Calculated properties

- stannic sulfide [Pa$\bar{3}$]: optB88-vdW (remark: without LO-TO splitting) ω$_{max}$(Γ) 283 cm^-1 [experiment: SnS2 (P-3m1): highest zone-centre phonon = 339 cm⁻¹ (single crystal, room-temperature far-infrared reflectivity)]
- HgZnSSe [P3m1]: RPBE (remark: without LO-TO splitting) ω$_{max}$(Γ) 263 cm^-1
- w-BN [P63mc]: r²SCAN (remark: without LO-TO splitting) ω$_{max}$(Γ) 1142 cm^-1 [experiment: BN (hexagonal, AA' stacking, P63/mmc): highest zone-centre phonon = 1366 cm⁻¹ (Raman spectroscopy)]
- MgSnN2 [P3m1]: GGA-PBE (remark: without LO-TO splitting) ω$_{max}$(Γ) 639 cm^-1
- PdAu [R$\bar{3}$m], (0001) plane strained biaxially by +2.4%, remaining dimensions unchanged: EAM (force field) (remark: without LO-TO splitting) ω$_{max}$(Γ) 152 cm^-1
- Mg2SnGeO6 [R3]: MACE-MPA-0 (machine-learned potential) (remark: without LO-TO splitting) ω$_{max}$(Γ) 634 cm^-1
- ordered InP$_{0.5}$As$_{0.5}$ [P$\bar{4}$m2]: PET-OMat-S (machine-learned potential) (remark: without LO-TO splitting) ω$_{max}$(Γ) 281 cm^-1
- zinc-blende beryllium monosulfide [F$\bar{4}$3m]: GGA-PBEsol (remark: without LO-TO splitting) ω$_{max}$(Γ) 576 cm^-1
- In$_{5}$BN$_{6}$ [P31m]: PET-OMat-S (machine-learned potential) (remark: without LO-TO splitting) ω$_{max}$(Γ) 758 cm^-1
- ordered Sc$_{0.5}$In$_{0.5}$N [R$\bar{3}$m], under biaxial strain of +2% in the (0001) plane: GGA-PBE (remark: without LO-TO splitting) ω$_{max}$(Γ) 540 cm^-1
- Ag$_{3}$Cl$_{2}$Br [P$\bar{6}$m2]: revPBE+D3(BJ) (remark: without LO-TO splitting) ω$_{max}$(Γ) 210 cm^-1
- 2H-WSe2 [P63/mmc], +2% biaxial strain in the (0001) plane: PBE+D3(BJ) (remark: without LO-TO splitting) ω$_{max}$(Γ) 300 cm^-1 [experiment: unstrained WSe2 (P63/mmc): highest zone-centre phonon = 310 cm⁻¹ (resonant Raman scattering)]
- YSc$_{4}$InN$_{6}$ [C2/m]: GGA-PBEsol (remark: without LO-TO splitting) ω$_{max}$(Γ) 613 cm^-1
- dirubidium molybdate [Fd$\bar{3}$m]: PET-OMAD-S (machine-learned potential) (remark: without LO-TO splitting) ω$_{max}$(Γ) 875 cm^-1
- AgIn [P$\bar{6}$m2]: GGA-PBE (remark: without LO-TO splitting) ω$_{max}$(Γ) 140 cm^-1
- SnSSe, nanosheet, lattice fixed to that of WSSe: MACE-MPA-0 (machine-learned potential) (remark: without LO-TO splitting) ω$_{max}$(Γ) 247 cm^-1
- CdPbS2 [P4/mmm], at 2 GPa: LDA (remark: without LO-TO splitting) ω$_{max}$(Γ) 231 cm^-1
- lanthanum yttrium sulfide [P3m1], [11$\bar{2}$0] axis strained uniaxially by +1%: GGA-PBE (remark: without LO-TO splitting) ω$_{max}$(Γ) 281 cm^-1
- chromium sesquiselenide [R$\bar{3}$], lattice fixed to that of Cr$_{2}$S$_{3}$: LDA (remark: without LO-TO splitting) ω$_{max}$(Γ) 331 cm^-1
- CdZnO2 [P-4m2], +2.4% biaxial strain in the (001) plane, other dimensions held: GGA-PBEsol (remark: without LO-TO splitting) ω$_{max}$(Γ) 459 cm^-1
- rock-salt indium mononitride [Fm$\bar{3}$m], [001] axis strained uniaxially by -1.6%: GGA-PBE (remark: without LO-TO splitting) ω$_{max}$(Γ) 311 cm^-1 [experiment: InN (F-43m): highest zone-centre phonon = 457 cm⁻¹ (film, Raman scattering)]
- PbSi$_{4}$C$_{5}$ [R3m]: PET-OMat-S (machine-learned potential) (remark: without LO-TO splitting) ω$_{max}$(Γ) 909 cm^-1
- AsPO$_{5}$ [Cc]: GGA-PBE (remark: without LO-TO splitting) ω$_{max}$(Γ) 1307 cm^-1
- strontiofluorite (strontium difluoride): GGA-PBEsol (remark: without LO-TO splitting) ω$_{max}$(Γ) 284 cm^-1 [experiment: highest zone-centre phonon = 383 cm⁻¹ (fluorite, 300 K)]